DFT results

According to r2SCANh, SnMoSiO7 [No. 1] has an atomic volume of 12.4 A^3/atom. At the r²SCAN level, Ce2Rh3PtSi4 [Ibam] shows an atomic volume of 17.0 A^3/atom. According to r²SCAN, CoNi2Al4 [P4/mmm] has an atomic volume of 13.1 A^3/atom. According to r²SCAN, Mn2RuGe [No. 123] has an atomic volume of 13.8 A^3/atom. According to r²SCAN, Li3Br2Cl [No. 164] has an atomic volume of 19.3 A^3/atom. According to r2SCAN+U, AgMoO2F4 [No. 12] has an atomic volume of 15.2 A^3/atom. According to r²SCAN, HfCo2Be [No. 225] has an atomic volume of 12.3 A^3/atom. In the lab, Ta2Co (I4/mcm) shows a volume of 15.49 Å³/atom (diffraction). At the r²SCAN level, Ta2Co [No. 140] shows an atomic volume of 15.3 A^3/atom. At the r²SCAN level, cubic perovskite KPaO3 shows an atomic volume of 16.5 A^3/atom. According to r²SCAN, U3N4S [No. 166] has an atomic volume of 15.2 A^3/atom. At the r²SCAN level, Li2B11C3 [No. 6] shows an atomic volume of 7.2 A^3/atom. According to r²SCAN, Hf2N2S [No. 194] has an atomic volume of 14.2 A^3/atom.